Simulation summary

According to PBE+U, tetragonal Fe6PbO8 in I4/mmm has a lattice parameter along the a axis of 6.846 Å and a c-axis length of 9.659 Å.
According to DFT-PBEsol, orthorhombic PtGe has a lattice parameter along the a axis of 5.740 Å, a b lattice parameter of 3.702 Å, a c-axis length of 6.090 Å, a D_calc of 13.74 g cm⁻³, a mean nearest-neighbour distance of 2.487 Å and a minimum distance from Ge to its nearest neighbors of 2.487 Å. Measurements on it find a = 5.75, b = 3.72, c = 6.11 Å (powder, X-ray diffraction, on the paper's own axes).
At the DFT-PBE level, trigonal RhCo in P-3m1 ([11-20] axis strained uniaxially by -1%) shows a lattice parameter along the a axis of 2.653 Å, a c-axis length of 8.407 Å, a D_calc of 10.56 g cm⁻³, a mean nearest-neighbour distance of 2.522 Å, a minimum distance from Rh to its nearest neighbors of 2.587 Å and a maximum first-shell Rh–neighbour separation r_max of 2.765 Å.
At the DFT-PBE level, Mg7SiN6 in Ibam (+0.8% biaxial strain in the (001) plane) shows a lattice parameter along the a axis of 5.533 Å, a b lattice parameter of 10.36 Å, a c-axis length of 11.41 Å, a D_calc of 2.867 g cm⁻³, a mean nearest-neighbour distance of 1.995 Å and a minimum distance from N to its nearest neighbors of 1.766 Å.
According to DFT-PBEsol, a two-dimensional crystal of Hf2ZrSe6 has a lattice parameter along the a axis of 6.440 Å, a mean nearest-neighbour distance of 2.657 Å, a thickness excluding van der Waals radii of 3.147 Å, a minimum distance from Se to its nearest neighbors of 2.654 Å and a maximum first-shell Se–neighbour separation r_max of 2.676 Å.
According to DFT-PBEsol, cubic CaCoO3 has a lattice parameter along the a axis of 3.704 Å, a D_calc of 4.804 g cm⁻³ and a mean nearest-neighbour distance of 2.005 Å. Experimentally, it has a = 3.734 Å (cubic perovskite).
According to DFT-r2SCAN, orthorhombic Ga2AlAsSb2 in Imm2 has a lattice parameter along the a axis of 4.238 Å, a b lattice parameter of 4.247 Å, a c-axis length of 17.91 Å, a D_calc of 4.994 g cm⁻³, a mean nearest-neighbour distance of 2.572 Å and a minimum distance from Ga to its nearest neighbors of 2.525 Å.
According to DFT-PBE, tetragonal K2MgPtF6 in I4/mmm (at a pressure of 5 GPa) has a lattice parameter along the a axis of 5.563 Å, a c-axis length of 9.543 Å, a D_calc of 4.628 g cm⁻³, a mean nearest-neighbour distance of 2.119 Å and an average of the 4 shortest interatomic distances from the Pt site of 1.975 Å.
According to DFT-PBEsol, SnGe4Si in Imm2 (+1% biaxial strain in the (001) plane) has a lattice parameter along the a axis of 4.129 Å, a b lattice parameter of 4.145 Å, a c-axis length of 17.19 Å, a D_calc of 4.937 g cm⁻³, a mean nearest-neighbour distance of 2.491 Å and a minimum distance from Si to its nearest neighbors of 2.455 Å.
According to DFT-PBE, orthorhombic Dy3Os6Ni2B6 in Fmmm has a lattice parameter along the a axis of 5.449 Å, a b lattice parameter of 9.728 Å and a c-axis length of 16.96 Å.
At the rev-vdW-DF2 level, β-SnSe in Cmcm ((010)-plane biaxial strain: -0.75%) shows a lattice parameter along the a axis of 4.229 Å, a b lattice parameter of 11.80 Å, a c-axis length of 4.247 Å, a D_calc of 6.193 g cm⁻³, a mean nearest-neighbour distance of 2.748 Å and a minimum distance from Sn to its nearest neighbors of 2.748 Å. When unstrained SnSe (orthorhombic, Pnma) is measured, the density is 6.179 g/cm³ (300 K).
According to DFT-PBEsol, trigonal Li3Cu3PAs in P3m1 has a lattice parameter along the a axis of 4.067 Å, a c-axis length of 7.457 Å, a D_calc of 4.934 g cm⁻³ and a mean nearest-neighbour distance of 2.400 Å.
At the DFT-r2SCAN level, monoclinic ZrTi3Si2Ge2 in Pm ((001)-plane biaxial strain: -0.5%) shows a lattice parameter along the a axis of 5.135 Å, a b lattice parameter of 3.652 Å, a c-axis length of 7.308 Å, a D_calc of 5.647 g cm⁻³, a mean nearest-neighbour distance of 2.531 Å and a minimum distance from Ge to its nearest neighbors of 2.457 Å.
According to DFT-PBE, rhombohedral MgRuP2 in R3m (at a pressure of 2 GPa) has a lattice parameter along the a axis of 3.795 Å, a c-axis length of 19.57 Å, a D_calc of 3.823 g cm⁻³, a mean nearest-neighbour distance of 2.307 Å, a minimum distance from P to its nearest neighbors of 2.234 Å and a maximum first-shell P–neighbour separation r_max of 2.512 Å.
At the DFT-PBEsol level, antifluorite Rb2S in Fm-3m shows a lattice parameter along the a axis of 7.679 Å, a D_calc of 2.978 g cm⁻³, a mean nearest-neighbour distance of 3.325 Å and a minimum distance from Rb to any other atom of 3.325 Å. When it is measured, a = 7.65 Å and the density is 2.912 g/cm³ (C1).
At the DFT-PBEsol level, cubic TiGe2TaO6 in Fm-3m shows a lattice parameter along the a axis of 7.827 Å, a D_calc of 6.512 g cm⁻³ and a mean nearest-neighbour distance of 2.109 Å.
At the DFT (LDA) level, orthorhombic LaTaO4 ((001)-plane biaxial strain: +0.5%) shows a lattice parameter along the a axis of 3.942 Å, a b lattice parameter of 14.54 Å, a c-axis length of 5.527 Å, a D_calc of 8.045 g cm⁻³, a mean nearest-neighbour distance of 2.009 Å and a minimum distance from La to its nearest neighbors of 2.346 Å. Experimentally, LaTaO4 (Cmc21) has a = 3.935, b = 14.757, c = 5.633 Å (diffraction, on the paper's own axes).
At the DFT-PBE level, trigonal GaVC2 in P3m1 ([0001] axis strained uniaxially by -1.5%) shows a lattice parameter along the a axis of 3.315 Å, a c-axis length of 15.30 Å, a D_calc of 4.952 g cm⁻³, a mean nearest-neighbour distance of 1.915 Å, a minimum distance from C to its nearest neighbors of 1.826 Å and a maximum first-shell C–neighbour separation r_max of 2.125 Å.
According to DFT-PBE, alpha-Sn in Fd-3m (at a pressure of 3 GPa) has a lattice parameter along the a axis of 6.498 Å, a D_calc of 5.748 g cm⁻³, a mean nearest-neighbour distance of 2.814 Å and an average of the 4 shortest interatomic distances from the Sn site of 2.814 Å. Experimentally, Sn (alpha, Fd-3m) at ambient pressure has a = 6.489 Å. Experimentally, Sn (α (gray), Fd-3m) at ambient pressure has a density of 5.77 g/cm³ (293 K).
At the PBE+U level, tetragonal RbGdNb2O7 in P4/mmm shows a lattice parameter along the a axis of 3.911 Å and a c-axis length of 11.28 Å.
At the DFT-PBEsol level, tetragonal LaCu2Ge2 in I4/mmm shows a lattice parameter along the a axis of 4.176 Å, a c-axis length of 10.09 Å, a D_calc of 7.761 g cm⁻³ and a mean nearest-neighbour distance of 2.594 Å. Experimentally, it has a = 4.265, c = 10.17 Å (CeAl2Ga2 type).
According to DFT-PBEsol, MnP-type NiSi ((001)-plane biaxial strain: -1.6%) has a lattice parameter along the a axis of 5.000 Å, a b lattice parameter of 3.322 Å, a c-axis length of 5.600 Å, a D_calc of 6.197 g cm⁻³, a mean nearest-neighbour distance of 2.252 Å and a minimum distance from Si to its nearest neighbors of 2.252 Å. As measured, NiSi (Pnma) has a = 5.175, b = 3.332, c = 5.609 Å (diffraction, on the paper's own axes). As measured, unstrained NiSi (B31 (MnP type), Pnma) has a density of 5.86 g/cm³.
At the DFT-PBE level, rhombohedral Dy4Ni9Si5 in R-3m shows a lattice parameter along the a axis of 5.173 Å and a c-axis length of 33.70 Å.
According to DFT-PBEsol, tetragonal ordered PbS0.2Te0.8 in I4/mmm (at a pressure of 4 GPa) has a lattice parameter along the a axis of 4.386 Å, a c-axis length of 30.91 Å, a D_calc of 8.818 g cm⁻³, a mean nearest-neighbour distance of 3.034 Å, a minimum distance from S to its nearest neighbors of 2.862 Å and a maximum first-shell S–neighbour separation r_max of 3.101 Å.